DFT results

MnPd2Au in Fm-3m | LDA | density of states within about 0.2 eV of the Fermi level: 0.284 states/eV per atom | mean Fermi velocity: 6.116 10⁵ m/s | spin polarisation near the Fermi level: 16.81 % | largest spin moment on one atom: 3.797 μB
TaNb4Ru5 in P2/m, +1.6% uniaxial strain along [001] | r²SCAN | density of states within about 0.2 eV of the Fermi level: 0.614 states/eV per atom | uniaxial stress, positive in tension: 3.705 GPa
TiNb4C4 in I4/m | vdW-DF-C09 | density of states within about 0.2 eV of the Fermi level: 0.481 states/eV per atom
ScCu2Al3 in No. 191, using the YCu2Al3 cell parameters | PBEsol | density of states within about 0.2 eV of the Fermi level: 0.314 states/eV per atom
Fe3Sn in No. 194, ε = +1% along [1-100], all other strain components zero | AM05 | density of states within about 0.2 eV of the Fermi level: 0.679 states/eV per atom | spin polarisation near the Fermi level: -8.06 % | largest spin moment on one atom: 2.233 μB; vs experiment: unstrained Fe3Sn (P63/mmc): ordered moment 2.2 μB (for Fe, saturation magnetisation)
MgSc2Sn2 in No. 127 | LDA | density of states within about 0.2 eV of the Fermi level: 0.467 states/eV per atom
Y2WMoGe2C in No. 8, -3% strain applied along the [001] axis | PBEsol (remark: doubtful: the average over energy may be far from the value at the Fermi level itself, and can even change the other way) | density of states within about 0.2 eV of the Fermi level: 0.276 states/eV per atom
Sr2IrPtSi2 in No. 115, shear strain of +1.8% between the [100] and [001] directions | BLYP | density of states within about 0.2 eV of the Fermi level: 0.389 states/eV per atom | energy relative to the unstrained cell: 0.643 meV/atom | shear stress: 0.458 GPa
Ti4MoRu3 in P4/mmm | r2SCAN-L | density of states within about 0.2 eV of the Fermi level: 0.622 states/eV per atom
Ga3PBi2 in No. 123, using the In3PBi2 cell parameters | MS-PBEl | density of states within about 0.2 eV of the Fermi level: 0.496 states/eV per atom
NiAu2CuIn2 in No. 156 | LDA | density of states within about 0.2 eV of the Fermi level: 0.310 states/eV per atom
BaSrIrZn6 in No. 156 | BEEF-vdW | density of states within about 0.2 eV of the Fermi level: 0.477 states/eV per atom
Li5SbO4 in No. 12 | TPSS | density of states within about 0.2 eV of the Fermi level: 0.340 states/eV per atom
LuNiGa5 in No. 123 | WC | density of states within about 0.2 eV of the Fermi level: 0.370 states/eV per atom
Fe3Ni5 in R-3m, +0.8% biaxial strain in the (0001) plane | r²SCAN | density of states within about 0.2 eV of the Fermi level: 0.859 states/eV per atom | spin polarisation near the Fermi level: -67.84 % | largest spin moment on one atom: 2.943 μB | energy relative to the unstrained cell: 1.770 meV/atom | mean in-plane stress, positive in tension: 3.132 GPa
Cu3Ga2Sb in No. 123 | PBEsol | density of states within about 0.2 eV of the Fermi level: 0.409 states/eV per atom
Nb3Mo7 in No. 12 | r²SCAN | density of states within about 0.2 eV of the Fermi level: 0.533 states/eV per atom
Hf2Ga3 in No. 2 | r2SCAN-L | density of states within about 0.2 eV of the Fermi level: 0.554 states/eV per atom
CS2 in No. 164 | mTASK | density of states within about 0.2 eV of the Fermi level: 0.321 states/eV per atom | mean Fermi velocity: 8.228 10⁵ m/s
Lu2Pt5Si2 in No. 123 | WC | density of states within about 0.2 eV of the Fermi level: 0.332 states/eV per atom
Mg2Rh3Pt in No. 166, external pressure of 2.5 GPa | r²SCAN | density of states within about 0.2 eV of the Fermi level: 0.593 states/eV per atom
Ru6CoAu in Pm-3 | r²SCAN | density of states within about 0.2 eV of the Fermi level: 1.253 states/eV per atom | spin polarisation near the Fermi level: 6.52 % | largest spin moment on one atom: 1.947 μB
CdCuZn2O4 in No. 10, external pressure of 12 GPa | r²SCAN | density of states within about 0.2 eV of the Fermi level: 0.417 states/eV per atom
NbZn2Ge in No. 123 | WC | density of states within about 0.2 eV of the Fermi level: 0.564 states/eV per atom | mean Fermi velocity: 5.375 10⁵ m/s
RuCoPtPd in No. 47, using the FeCoPtPd cell parameters | PBEsol+SOC | density of states within about 0.2 eV of the Fermi level: 1.516 states/eV per atom | largest spin moment on one atom: 1.366 μB | largest orbital moment on one atom, in size: 0.080 μB
ReVS4 in No. 160 | LDA | density of states within about 0.2 eV of the Fermi level: 0.805 states/eV per atom
TiNb3W3Al in R3 | PBEsol | density of states within about 0.2 eV of the Fermi level: 0.642 states/eV per atom
Ta3NbO5 in No. 8 | r²SCAN | density of states within about 0.2 eV of the Fermi level: 0.304 states/eV per atom
Hf4InGa in No. 65, -1.2% strain applied along the [010] axis | rSCAN | density of states within about 0.2 eV of the Fermi level: 0.375 states/eV per atom
Au2HgSnS2Te2 in Fmm2 | LDA | density of states within about 0.2 eV of the Fermi level: 0.152 states/eV per atom
NbNiMo4 in No. 65 | WC | density of states within about 0.2 eV of the Fermi level: 1.168 states/eV per atom
Au2Ag6P in Immm | BEEF-vdW | density of states within about 0.2 eV of the Fermi level: 0.333 states/eV per atom